Task: estimate the PBEsol result for the (110) surface of IrNiCuAl [F-43m] (8.2 Å film).
Answer: theoretical bandgap energy 0.00 eV

Q: What does rev-vdW-DF2 give for Si2Se [P21/m] (remark: doubtful: it relaxed to a cell whose proportions differ from the given one's by over 8%)?
A: The theoretical bandgap energy is 0.00 eV.

Task: estimate the SCAN result for Ta substituting for Ti in TiV2 [Fd-3m] (1 in 8) (remark: doubtful: it includes the strain energy of another functional's geometry).
Answer: substitution energy E_sub -0.56 eV

Q: What does r2SCAN give for the (101) surface of CaSc4Zn5 [P4/mmm] (13.2 Å film)?
A: The surface energy σ is 1.48 J/m².

Task: estimate the LDA result for half-Heusler TiPtGe [F-43m].
Answer: theoretical maximum bandgap in the neighbourhood of the Fermi energy 0.885 eV and theoretical energy separation between the highest filled and lowest empty states 0.885 eV

Task: estimate the LDA result for AlGa3Sb2As2 [Amm2] (remark: doubtful: it includes the strain energy of another functional's geometry).
Answer: formation enthalpy -0.13 eV atom⁻¹

Q: What does PBEsol give for Cr2Sr3O8 [R-3m]?
A: The density of states within about 0.4 eV of the Fermi energy is 0.382 states/eV per atom, the spin polarization around the Fermi energy is 97.93 % and the highest spin moment of any atom is 0.765 μB.

Task: estimate the r2SCAN+D4+SOC result for ZnCuLaMg [F-43m].
Answer: density of states within about 0.2 eV of the Fermi energy 0.466 states/eV per atom and average Fermi velocity 4.453 10⁵ m/s

Task: estimate the r2SCAN result for Sc(In) (q = 0) (site 2 of 2) in AlIn2Sc5N8 [P2/m] (32-atom cell, from the pure elements).
Answer: formation energy E_f -4.56 eV

Q: What does PBEsol give for the (100) surface of TiNbGe [I4/mmm] (11.2 Å film)?
A: The surface energy σ is 2.34 J/m².

Q: What does r2SCAN give for CuScGe(10-10) surface [P-62m] (22.3 Å film)?
A: The electron work function is 3.08 eV.

Task: estimate the r2SCAN result for ZnBaGe [P63/mmc].
Answer: cell parameter a 4.424 Å, c-axis length 9.773 Å, mass density 5.520 g/cc, mean nearest-neighbor separation 2.881 Å and minimum atomic pair distance r_min 2.554 Å
Experiment gives it a = 4.47, c = 9.62 Å (XRD).

Q: What does r2SCAN give for CuAg4La5(110) surface [P4/mmm] (10.4 Å film)?
A: The theoretical bandgap energy is 0.00 eV.

Q: What does vdW-DF-cx give for a thin (11-20)-oriented layer of GaZnTi (about 8 Å thick, with Pb for the outermost Ga)?
A: The electron work function is 4.38 eV.

Q: What does HSE06 give for NiHf2C(110) surface [Cmcm] (13.1 Å film)?
A: The electron work function is 3.31 eV.

Task: estimate the HSE06 result for O(F) (site 3 of 3) in Ruddlesden-Popper Ni2K3F7 (1 in 14) (remark: not the ground state).
Answer: substitution energy E_sub 3.55 eV

Task: estimate the r2SCAN result for TiHf3Br10I2 [Cm] (remark: doubtful: it includes the strain energy of another functional's geometry).
Answer: mixing energy relative to Ti2Br5I and Hf2Br5I in the Amm2 structure -37.99 meV atom⁻¹

Task: estimate the HSE06@PBE result for LuLaO3(11-20) surface [P3m1] (3.7 Å film).
Answer: electron affinity (EA) 1.37 eV

Task: estimate the rVV10 result for VOF3 [P21/c].
Answer: V/N 13.4 Å3/atom
When VOF3 (P21/c) is measured, the volume is 13.02 Å³/atom (183 K, diffraction).

Q: What does TASK give for SnKH(100) surface [Ama2] (11.7 Å film)?
A: The electron affinity (EA) is 2.12 eV.

Task: estimate the sX-LDA result for a thin (10-10)-oriented layer of CuMg5 (about 9 Å thick ({11-20} on the underlying hexagonal axes)).
Answer: density of states within about 0.2 eV of the Fermi energy 0.448 states/eV per atom

Task: estimate the r2SCAN result for Hf3Ta2AlC2 [Cm].
Answer: V/N 16.1 Å3/atom

Q: What does r2SCAN give for Se(S) (q = 0) in Pb7S6Se [R-3] (28-atom cell, from the pure elements)?
A: The formation energy E_f is 0.07 eV.

Task: estimate the optPBE-vdW result for AcLaBa2O4I2 [Amm2].
Answer: average electron effective mass 0.41 m₀

Q: What does DSH give for Sn(In) (next to 4 P) in Al5In2P4Sb3 [Cm] (10% Sn)?
A: The theoretical maximum bandgap in the neighbourhood of the Fermi energy is 0.642 eV, the theoretical energy separation between the highest filled and lowest empty states is 0.642 eV, the total spin moment ms of the cell is 1 μB and the highest spin moment of any atom is 0.163 μB.

Task: estimate the N12 result for Lu(i) (q = 0) in LuF3 [Pm-3m] (32-atom cell, Lu-rich) (remark: doubtful: it includes the strain energy of another functional's geometry).
Answer: formation energy E_f 5.02 eV

Task: estimate the r2SCAN result for Hg(Al) in Al2BeSiN4 [I-42m] (1 in 16).
Answer: substitution energy E_sub 8.15 eV

Task: estimate the r2SCAN+rVV10 result for Hg(Ag) (5-fold site) in Ag2HPO4 [P3112] (1 in 6).
Answer: theoretical maximum bandgap in the neighbourhood of the Fermi energy 1.692 eV and theoretical energy separation between the highest filled and lowest empty states 0.000 eV

Q: What does PBEsol give for Ba3As2S8 [P-3m1]?
A: The elastic modulus C33 is 101.6 GPa, the elastic modulus C44 is 14.71 GPa, the highest zone-center phonon frequency of the computed cell is 451.2 cm⁻¹, the median energy of optical transitions is 5.557 eV, the Poisson's ratio from the Hill-averaged bulk and shear moduli is 0.297 and the polycrystalline longitudinal sound velocity is 3.861 km/s.

Task: estimate the BEEF-vdW result for Sn3AuSb(001) surface [P21/c] (17.8 Å film) (remark: doubtful: it includes the strain energy of another functional's geometry).
Answer: surface energy σ 0.29 J/m²

Q: What does TM give for Zr(Hf) in Hf2S [P-3m1] (1 in 18)?
A: The density of states within about 0.4 eV of the Fermi energy is 0.312 states/eV per atom.

Task: estimate the LDA result for SnGe3(100) surface [C2] (16.7 Å film, hydrogen-capped).
Answer: electron affinity (EA) 4.04 eV